SnCdSSe (P2/m, monoclinic)
functional: MACE-MPA-0 (machine-learned potential)
ΔH_f: -0.45 eV atom⁻¹

Ni2CuPb (Fm-3m, cubic)
functional: RPA@r2SCAN
ΔH_f: 0.10 eV atom⁻¹

TaNbP2 (P3m1)
functional: r2SCAN
ΔH_f: -0.22 eV atom⁻¹

Rh4NiPt5 (P3m1, trigonal)
functional: PBEsol
ΔH_f: 0.06 eV atom⁻¹

Sc2Zn5Ga (Amm2, orthorhombic)
functional: MACE-MPA-0 (machine-learned potential)
ΔH_f: -0.35 eV atom⁻¹

silver zinc tin sulfide (Ama2, orthorhombic)
functional: PBEsol
ΔH_f: -0.37 eV atom⁻¹

ordered Cd0.25Mg0.75O (Pmm2, orthorhombic)
functional: PBEsol
ΔH_f: -2.26 eV atom⁻¹

LiVPt2 (P4/mmm, tetragonal)
functional: HSE06
remark: doubtful: it includes the strain energy of another functional's geometry
ΔH_f: -0.64 eV atom⁻¹

Y2Pd3ZnSi4 (P-4m2, tetragonal)
functional: HSE06
ΔH_f: -0.91 eV atom⁻¹

Hf3MoCo2Ge3 (Amm2, orthorhombic)
functional: LDA
remark: doubtful: it includes the strain energy of another functional's geometry
ΔH_f: -0.68 eV atom⁻¹

Pb4Sn3S7 (Imm2, orthorhombic)
functional: r2SCAN
ΔH_f: -0.57 eV atom⁻¹

Ti3S5Te (P31m, trigonal)
functional: vdW-DF-cx
ΔH_f: -1.41 eV atom⁻¹

Ca2TiSnPN3 (Pm, monoclinic)
functional: HSE06
remark: doubtful: it includes the strain energy of another functional's geometry
ΔH_f: -0.77 eV atom⁻¹

AgCu7 (P2/m, monoclinic)
functional: PET-OMat-S (machine-learned potential)
ΔH_f: 0.06 eV atom⁻¹

FeGa4 (P4/mmm, tetragonal)
functional: PET-OMat-S (machine-learned potential)
ΔH_f: -0.02 eV atom⁻¹

C6H8F4Hg2N2 (P-1, triclinic)
functional: PET-MAD-S 1.6+D3(BJ) (machine-learned potential)
ΔH_f: -0.50 eV atom⁻¹

ordered Rb0.5K2.5P (P3m1, trigonal)
functional: r2SCAN-L
ΔH_f: -0.30 eV atom⁻¹

RuCu3Al4 (P4/mmm)
functional: rMS-RPBEl
remark: doubtful: it includes the strain energy of another functional's geometry
ΔH_f: -0.40 eV atom⁻¹

KUF6 (R-3, rhombohedral)
functional: SevenNet-0 (machine-learned potential)
ΔH_f: -3.40 eV atom⁻¹
expt.: KUF6 (C2/m): formation enthalpy = -2715 kJ/mol, or -3.517 eV/atom (298.15 K, solution calorimetry)

Hf3PdCoNiAl3 (P-6, hexagonal)
functional: PBEsol
ΔH_f: -0.70 eV atom⁻¹

TaCo3Al2 (P4/mmm, tetragonal)
functional: MACE-MPA-0 (machine-learned potential)
ΔH_f: -0.46 eV atom⁻¹

PtCd15 (P-6m2, hexagonal)
functional: PET-OMAD-S (machine-learned potential)
ΔH_f: -0.05 eV atom⁻¹

Nb2RuCo3 (R-3m, rhombohedral)
functional: MACE-MPA-0 (machine-learned potential)
ΔH_f: -0.16 eV atom⁻¹

Sc2TeS (R-3m)
functional: RPA@r2SCAN
remark: doubtful: it includes the strain energy of another functional's geometry
ΔH_f: -1.68 eV atom⁻¹